r²SCAN+U predicts that Cs2NiFeO4 in I-4 has an atomic volume of 18.2 Å^3/atom.
r²SCAN+rVV10 gives the sodium lithium beryllium fluoride Na3LiBe4F12 in Ia-3 an atomic volume of 9.3 Å^3/atom.
DFT-r2SCAN predicts that η-Co6Mo6C has an atomic volume of 12.4 Å^3/atom.
DFT-r2SCAN gives the mercury zirconium sulfide HgZrS2 in P6_3/mmc (no spin) an atomic volume of 26.0 Å^3/atom.
DFT-r2SCAN predicts that lithium tetrafluoroaluminate in P2_1/c has an atomic volume of 9.7 Å^3/atom.
DFT-r2SCAN predicts that TiSi2S4Cl3 in Pmma has an atomic volume of 34.4 Å^3/atom.
DFT-HSE06 gives SrCaC2O6 in R-3 an atomic volume of 13.4 Å^3/atom. Measurements on SrCaC2O6 (Pmc21) find a volume of 12.24 Å³/atom (diffraction).
DFT-r2SCAN predicts that Tc3CrLaSr3O12 in P1 has an atomic volume of 12.2 Å^3/atom.
r²SCAN+rVV10 predicts that Eu2Cs2OTe2 in I4/mmm has an atomic volume of 34.5 Å^3/atom.
DFT-r2SCAN predicts that Ba2Sr(PO4)2 in R-3m has an atomic volume of 14.2 Å^3/atom.
DFT-r2SCAN predicts that the barium palladium arsenide BaPd2As2 in I4/mmm has an atomic volume of 21.2 Å^3/atom.
DFT-r2SCAN predicts that the vanadium chromium phosphide VCr2P3 in P6_3/mmc has an atomic volume of 14.2 Å^3/atom.
DFT-PBE predicts that VK3O3S in P2_1/m has an atomic volume of 26.1 Å^3/atom.
DFT-PBE gives CoSr2SbO6 in P-1 an atomic volume of 12.9 Å^3/atom.
DFT-r2SCAN predicts that the silver selenide AgSe in P6_3/mmc has an atomic volume of 20.8 Å^3/atom.
DFT-r2SCAN predicts that La2O2NF in C2/m has an atomic volume of 17.5 Å^3/atom.
r²SCAN+rVV10 predicts that BiGdO2Br2 in P4mm has an atomic volume of 20.4 Å^3/atom.
r²SCAN+D4 predicts that (C4H8O2)(Br2)2 in P-1 has an atomic volume of 17.3 Å^3/atom.
r²SCAN+rVV10 predicts that the cesium thallium tin telluride CsTlSnTe3 in Cmcm has an atomic volume of 40.5 Å^3/atom.
r²SCAN+rVV10 gives CeH2P2O6 in P-3m1 an atomic volume of 13.5 Å^3/atom. Measurements on it find a volume of 14.28 Å³/atom (293 K, diffraction).
DFT-r2SCAN gives intermetallic ScRh4Al3 in Im-3m an atomic volume of 14.0 Å^3/atom.
DFT-r2SCAN gives the lithium hafnium nitride LiHf2N in P6_3/mmc an atomic volume of 17.2 Å^3/atom.
DFT-r2SCAN predicts that the cesium gallium aluminum hydride Cs2GaAlH4 in P2_1/m has an atomic volume of 23.2 Å^3/atom.
DFT-PBE predicts that beryllium metaphosphate in I-42d has an atomic volume of 12.9 Å^3/atom. Experimentally, BeP2O6 (P21/c) has a volume of 11.51 Å³/atom (diffraction).